CdC6O4N2H2 (P21/c): theory against experiment

Volume. In the lab it is 11.26 Å³/atom (292 K, diffraction). Calculations give 10.69 Å³/atom with r2SCAN+rVV10.